DFT results

ordered Ba0.5Sr0.5ZrO3 (space group #123) by HSE06@PBE -> theoretical smallest valence-to-conduction band gap at the same k-point 5.391 eV
RbInTe2 (rubidium indium telluride) (space group #140) by HSE06+D3(BJ) -> theoretical smallest valence-to-conduction band gap at the same k-point 2.199 eV
ordered Sn0.5Ge0.5S2, 2D sheet by DFT-PBEsol -> theoretical smallest valence-to-conduction band gap at the same k-point 1.125 eV
ordered Hf0.25Zr0.25Ti0.5O2 (space group #25), +3.6% uniaxial strain along [001], other dimensions held by HSE06+D3(BJ)-ATM -> theoretical smallest valence-to-conduction band gap at the same k-point 3.739 eV
ordered Ba0.5Sr0.5P2O6 (space group #10), +1.5% shear strain between [100] and [010] by r²SCAN+D3(BJ) -> theoretical smallest valence-to-conduction band gap at the same k-point 5.906 eV
Y3Sc4GaN8 (yttrium scandium gallium nitride) (space group #47), +2% uniaxial strain along [100] by AM05 (remark: doubtful: the gap is so narrow that the bands may be crossed or inverted) -> theoretical smallest valence-to-conduction band gap at the same k-point 0.052 eV
MgGa2GeN4 (space group #25), -2% biaxial strain in the (001) plane by HSE06@PBE -> theoretical smallest valence-to-conduction band gap at the same k-point 2.434 eV
ordered Hf0.5Zr0.25Ti0.25O2 (space group #115) by DFT-HSE06 -> theoretical smallest valence-to-conduction band gap at the same k-point 3.736 eV
Rb2LuAgI6 (rubidium lutetium silver iodide) (space group #225), on the lattice of K2LuAgI6 by PBE+D3 -> theoretical smallest valence-to-conduction band gap at the same k-point 2.310 eV
dolomite-type BaB2TiO6 (space group R-3) by GLLB-SC -> theoretical smallest valence-to-conduction band gap at the same k-point 4.874 eV
CdSnO2 (space group P4mm) by DFT (LDA) -> theoretical smallest valence-to-conduction band gap at the same k-point 1.010 eV
tetragonal barium peroxide by DFT-r2SCAN -> theoretical smallest valence-to-conduction band gap at the same k-point 2.742 eV
Cd3Se2Te (space group Cmc21), -2% biaxial strain in the (010) plane by HSE06@PBE -> theoretical smallest valence-to-conduction band gap at the same k-point 0.973 eV
rhombohedral bismuth triselenide (space group #166) by rev-vdW-DF2 -> theoretical smallest valence-to-conduction band gap at the same k-point 0.186 eV; vs experiment: band gap = 0.27 eV (tetradymite, 298 K)
ordered HfS0.25Se1.75 (space group #156), +1% biaxial strain in the (0001) plane by DFT-r2SCAN -> theoretical smallest valence-to-conduction band gap at the same k-point 1.591 eV
InGa2B3N6 (space group P3m1), at 3 GPa by HSE06@PBE -> theoretical smallest valence-to-conduction band gap at the same k-point 1.681 eV
ordered Hf0.75Zr0.25S2 (space group #115) by TPSS -> theoretical smallest valence-to-conduction band gap at the same k-point 0.820 eV
calcite calcium carbonate (space group #167) by LAK -> theoretical smallest valence-to-conduction band gap at the same k-point 5.957 eV
AlN (space group Fm-3m), -3% biaxial strain in the (001) plane, other dimensions held by DFT-r2SCAN -> theoretical smallest valence-to-conduction band gap at the same k-point 6.778 eV; vs experiment: AlN (F-43m): smallest direct gap = 5.93 eV (film, spectroscopic ellipsometry)
ordered CdSn0.5Si0.5N2 (space group #7), on the lattice of Zn2SnSiN4 by HSE06@PBE -> theoretical smallest valence-to-conduction band gap at the same k-point 2.275 eV
InGa5N6 (space group Cm), +4.5% biaxial strain in the (001) plane by HSE06@PBE -> theoretical smallest valence-to-conduction band gap at the same k-point 1.925 eV
rutile MgF2 (space group P42/mnm), at 10 GPa by HSE06@PBE -> theoretical smallest valence-to-conduction band gap at the same k-point 9.989 eV; vs experiment: MgF2 (P42/mnm) at ambient pressure: band gap = 12.4 eV (reflectance)
ZrSiC2 (space group #160), +3% biaxial strain in the (0001) plane by GW (G0W0@PBEsol) -> theoretical smallest valence-to-conduction band gap at the same k-point 1.578 eV
Zn3S2Te (space group I-4m2), -4.5% biaxial strain in the (001) plane, other dimensions held by HSEsol -> theoretical smallest valence-to-conduction band gap at the same k-point 2.109 eV
ordered Si0.5Ge0.5 (space group #146) by HSE06@PBE -> theoretical smallest valence-to-conduction band gap at the same k-point 0.971 eV
CuAlSiSe4 (space group #82), +1.5% biaxial strain in the (001) plane by B3LYP -> theoretical smallest valence-to-conduction band gap at the same k-point 3.067 eV
SrTiO3 (strontium titanium oxide) (space group #38) by DFT-HSE06 -> theoretical smallest valence-to-conduction band gap at the same k-point 3.849 eV; vs experiment: SrTiO3 (cubic perovskite): smallest direct gap = 3.75 eV (Γ-Γ)
Sn3S5Se (space group #8), +2.25% shear strain between [100] and [010] by HSE06@PBE (remark: doubtful: the k-points may have missed a band edge, or a crossing of bands) -> theoretical smallest valence-to-conduction band gap at the same k-point 1.852 eV
K3Cl2Br (space group #164), -2% biaxial strain in the (0001) plane by PBE0 -> theoretical smallest valence-to-conduction band gap at the same k-point 6.650 eV
WZ indium(III) phosphide by PBE0@PBE -> theoretical smallest valence-to-conduction band gap at the same k-point 1.765 eV; vs experiment: InP (P63mc): band gap = 1.42 eV (nanostructure, 300 K, photoluminescence)
ordered Sn0.5Ge0.5O (space group #129), -0.75% biaxial strain in the (001) plane by HSE06@PBE -> theoretical smallest valence-to-conduction band gap at the same k-point 2.721 eV
CsAgO (space group I4/mmm) by HSE06@PBE -> theoretical smallest valence-to-conduction band gap at the same k-point 2.905 eV